Simulation summary

Within DFT-PBEsol, the (110) surface of rock-salt ScP (slab thickness = 3.7 Å) is found to have an ionization energy of 4.67 eV.
Within HSEsol, the (100) surface of orthorhombic InGaAsSb [Pmm2, #25] (slab thickness = 10.9 Å) is found to have an ionization energy of 4.99 eV.
Within PBEsol+D3(BJ), the (110) surface of tetragonal GeSiO4 [I41md, #109] (slab thickness = 8.6 Å) is found to have an ionization energy of 8.30 eV.
Within PBE+D3, the (11-20) surface of trigonal CaCd2As2 [P-3m1, #164] (slab thickness = 8.9 Å) is found to have an ionization energy of 4.27 eV.
A 2D sheet of orthorhombic PbBr2 [Cmce, #64] (2L) was studied in DFT (LDA), where its ionization energy equals 7.07 eV.
The (11-20) surface of hexagonal ZnTe [P63mc, #186] (slab thickness = 12.8 Å) was studied in DFT-PBEsol, where its ionization energy equals 5.21 eV. In experiments on ZnTe (phase not stated), the ionisation energy is 5.76 eV (photothreshold).
The (110) surface of antifluorite Li2S [Fm-3m] (4.0 Å film) was studied in WC, where its ionization energy equals 5.32 eV.
The (11-20) surface of trigonal LiAlS2 [P3m1, #156] (slab thickness = 9.4 Å) was studied in DFT-PBE, where its ionization energy equals 6.11 eV.
The (010) surface of monoclinic Ge4S2SeTe [Cm, #8] (slab thickness = 5.9 Å) was studied in DFT-PBE, where its ionization energy equals 4.91 eV.
The (110) surface of ZnO [F-43m] (9.8 Å film) was studied in DFT-PBE, where its ionization energy equals 5.96 eV. As measured, ZnO (P63mc) has an ionisation energy of 7.4 eV.
Within vdW-DF, the (11-20) surface of rhombohedral Cd2SeTe [R3m, #160] (slab thickness = 4.5 Å) is found to have an ionization energy of 5.61 eV.
Within DFT-PBE, the (110) surface of MgO [Fm-3m] (7.5 Å film) is found to have an ionization energy of 4.62 eV. In the lab, MgO (Fm-3m) shows an ionisation energy of 6.7 eV (MIES).
A 2D sheet of monoclinic InGa3Se2S2 [Pm, #6] (1-layer slab) was studied in PBE+D3(BJ), where its ionization energy equals 5.97 eV.
Within DFT-r2SCAN, the (001) surface of hübnerite (MnWO4) (slab thickness = 5.0 Å) is found to have an ionization energy of 6.22 eV.
The (001) surface of orthorhombic TiO2 [Pnma, #62] (slab thickness = 9.0 Å) was studied in DFT-PBEsol, where its ionization energy equals 6.65 eV. Experimentally, TiO2 (P42/mnm) has an ionisation energy of 7.57 eV (single crystal, (001) face, UPS work function plus XPS valence-band edge).
Within PW91, the (11-20) surface of trigonal AlBN2 [P3m1, #156] (slab thickness = 4.3 Å) is found to have an ionization energy of 4.96 eV.
Within DFT-PBEsol, a 2D sheet of TiNI is found to have an ionization energy of 5.34 eV.
Within DFT-r2SCAN, the (110) surface of tetragonal HfSiO4 [I41/amd, #141] (slab thickness = 7.0 Å) is found to have an ionization energy of 8.22 eV.
Within DFT-PBE, the (110) surface of InP (slab thickness = 8.3 Å) is found to have an ionization energy of 5.24 eV. As measured, it has an ionisation energy of 5.69 eV ((110) face, photoelectric threshold).
The (11-20) surface of trigonal GaAlBAs3 [P3m1, #156] (slab thickness = 7.7 Å) was studied in HSE06@PBE, where its ionization energy equals 5.43 eV.
The (11-20) surface of rhombohedral K4PtPd [R-3m, #166] (slab thickness = 5.4 Å) was studied in HSE06@PBE, where its ionization energy equals 2.94 eV.
The (11-20) surface of MgZnO2 [P3m1] (8.2 Å film) was studied in DFT-HSE06, where its ionization energy equals 6.79 eV.
A sheet of Bi2OS2 was studied in DFT-PBEsol, where its ionization energy equals 5.32 eV.
The (11-20) surface of InGaPAs [R3m] (8.3 Å film) was studied in DFT-PBE, where its ionization energy equals 5.12 eV.
A 2D sheet of BiSbTe3 was studied in DFT-PBEsol, where its ionization energy equals 5.27 eV.
Within HSE06@PBE, the (100) surface of orthorhombic PbCl2 (slab thickness = 11.3 Å) is found to have an ionization energy of 6.51 eV.
Within DFT-HSE06, the (11-20) surface of rhombohedral CuGaSTe [R3m, #160] (slab thickness = 4.0 Å) is found to have an ionization energy of 5.94 eV.
The (11-20) surface of trigonal HgZnSeTe [P3m1, #156] (slab thickness = 6.5 Å) was studied in HSE03, where its ionization energy equals 5.93 eV.
Within PBE+D3(BJ), a 2D sheet of monoclinic SnGeSe4 [C2/m, #12] (2L) is found to have an ionization energy of 5.71 eV.
Within r2SCAN+rVV10, a (001)-oriented film of BaLa2HfO6 (approximately 9 Å thick, indexed in the unit cell of the ordered structure) is found to have an ionization energy of 4.13 eV.
Within PBE+D3(BJ), the (001) surface of alpha-cristobalite SiO2 [P41212, #92] (slab thickness = 10.6 Å) is found to have an ionization energy of 8.06 eV. Experiment gives SiO2 (amorphous) an ionisation energy of 9.4 eV.
Within DFT-PBEsol, the (001) surface of tetragonal Cu4TiS4 [I-42m, #121] (slab thickness = 21.4 Å) is found to have an ionization energy of 5.60 eV.